DFT results

1. Nb4Ga2BC in P312, #149: r2SCAN lattice constant a 5.481 Å, lattice constant c 13.61 Å, density 7.512 g/cm³, mean distance to the nearest neighbour 2.352 Å
2. HfTiN in P4/nmm, #129: r2SCAN formation energy -1.34 eV/atom
3. HfZrFe4 in P-3m1, on the lattice of HfTiFe4: PBEsol (remark: doubtful: two programs disagree under PBEsol) magnetic moment 0.73 μB/atom
4. PtCoGeSi in P4mm, #99, on the lattice of PtTiGeSi: rSCAN (remark: doubtful) density of states within about 0.2 eV of the Fermi level 0.561 states/eV per atom, spin polarisation near the Fermi level -62.15 %
5. NaGaPH in P6_3mc, #186: WC (remark: doubtful: it includes the strain energy of another functional's geometry) formation energy -0.36 eV/atom
6. C4H8N3O4P in P1, #1: HSE06+BSE binding energy of the lowest direct exciton 1.896 eV, energy of the lowest bright exciton 3.022 eV, refractive index at 589 nm with excitons 1.808
7. Sr2CuN2O8 in C2/m, #12: HSE06 volume 12.9 Å³/atom
8. RuPdSi in P4/nmm, #129: PBEsol density of states within about 0.2 eV of the Fermi level 1.097 states/eV per atom, elastic constant C11 236.0 GPa, elastic constant C12 122.0 GPa, elastic constant C13 205.6 GPa, elastic constant C33 285.3 GPa, elastic constant C44 -13.52 GPa
9. Sc2AgLi in Cmcm, #63: r2SCAN density 4.213 g/cm³, mean distance to the nearest neighbour 2.926 Å, lattice constant a 6.777 Å, lattice constant b 9.821 Å, lattice constant c 4.850 Å, mean distance from the Li site to its 14 nearest neighbours 3.162 Å
10. Pb2HgS2Cl2 in C2/m, #12: r2SCAN formation energy -0.80 eV/atom
11. ZrRhP in Pnma: r2SCAN theoretical band gap 0.00 eV
12. ε-dititanium nitride, -3% uniaxial strain along [001]: PBEsol volume 11.8 Å³/atom [measured: unstrained Ti2N (P42/mnm): volume 12.37 Å³/atom (diffraction)]
13. Ta2MoWSi2C6 in Cm, #8, +1.2% biaxial strain in the (001) plane: HISS density of states within about 0.4 eV of the Fermi level 0.247 states/eV per atom, energy relative to the unstrained cell 4.029 meV/atom, mean in-plane stress, positive in tension 4.475 GPa
14. GaAlS2 in P-6m2, #187: HSE06+D3 elastic constant C33 21.38 GPa, elastic constant C44 4.79 GPa, Poisson's ratio (Hill average) 0.240
15. TaNb2WS8 in Imm2, #44, on the lattice of TaNb2WSe8: r2SCAN+rVV10 density of states within about 0.4 eV of the Fermi level 0.554 states/eV per atom
16. CuInSn6 in R-3, #148: PBEsol volume 25.1 Å³/atom
17. NbMnRuGa in F-43m, #216, -1.5% biaxial strain in the (001) plane: LDA orbital moment of the most magnetic element 0.038 μB, energy relative to the unstrained cell 6.423 meV/atom, mean in-plane stress, positive in tension -4.848 GPa
18. MoCr3Al2C2 in P3m1, #156: PBEsol volume 11.4 Å³/atom
19. 4H-germanium, +4.5% shear strain between [0001] and [11-20]: MACE-MPA-0 (machine-learned potential) energy relative to the unstrained cell 5.838 meV/atom, shear stress 1.744 GPa
20. C10H14N4NiO10 in P-1, #2, at 6 GPa: rVV10 lattice constant a 6.378 Å, lattice constant b 6.179 Å, lattice constant c 8.255 Å, density 2.257 g/cm³, mean distance to the nearest neighbour 1.161 Å, shortest distance from C to its first shell of neighbours 1.082 Å [measured: C10H14N4NiO10 (P-1): a = 6.289, b = 8.31, c = 8.462 Å (296 K, X-ray diffraction, on the paper's own axes)]
21. ZrGaAl2 in P4/mmm, #123: vdW-DF2 density of states within about 0.2 eV of the Fermi level 0.506 states/eV per atom, mean Fermi velocity 6.546 10⁵ m/s, shear modulus (Hill average) 36.89 GPa, Young's modulus (Hill average) 95.96 GPa, elastic constant C11 131.7 GPa, elastic constant C12 59.99 GPa
22. MgHgZn2Te4 in Ama2, #40: PET-OMAD-S+D3(BJ) (machine-learned potential) shear modulus (Hill average) 15.63 GPa, Young's modulus (Hill average) 42.25 GPa, highest zone-centre vibration of the computed cell 271.1 cm⁻¹, energy relative to the I-42m order 1.778 meV/atom, Poisson's ratio (Hill average) 0.351, longitudinal speed of sound in a polycrystal 3.358 km/s
23. FeCo4Pt in F-43m, #216, on the lattice of NbCo4Pt: TM density of states within about 0.2 eV of the Fermi level 1.045 states/eV per atom, spin polarisation near the Fermi level -73.79 %, largest spin moment on one atom 2.935 μB
24. CaInAlF6 in P312, #149: PET-MAD-S 1.6 (machine-learned potential) shear modulus (Hill average) 7.96 GPa, Young's modulus (Hill average) 22.28 GPa, elastic constant C11 70.26 GPa, elastic constant C12 58.29 GPa, elastic constant C13 24.82 GPa, elastic constant C33 32.03 GPa
25. Na3RuF7 in Cm, #8: TASK largest spin moment on one atom 1.695 μB
26. Re3SSe5 in Cm: r2SCAN+rVV10 volume 20.2 Å³/atom
27. MgPd4Pt4 in I4/mmm, #139: EAM (force field) elastic constant C44 74.98 GPa, Poisson's ratio (Hill average) 0.390, longitudinal speed of sound in a polycrystal 4.436 km/s, transverse speed of sound in a polycrystal 1.881 km/s, elastic Debye temperature 256.4 K
28. CoPt2Cu3 in Pmmm, +0.5% biaxial strain in the (001) plane: WC theoretical band gap 0.00 eV
29. SnBi4S7 in Cm, -4.5% uniaxial strain along [100]: B3PW91 theoretical band gap 1.18 eV
30. Zr3PtPdNiAl3 in P-62m, #189: r2SCAN volume 17.1 Å³/atom
31. 1T-niobium ditelluride in P-3m1, #164: PBEsol+D3(BJ)-ATM volume 23.8 Å³/atom [measured: NbTe2 (C2/m): volume 26.20 Å³/atom (diffraction)]
32. Sr2CoN2O8 in C2/m, #12, at 2 GPa: PBEsol largest spin moment on one atom 0.922 μB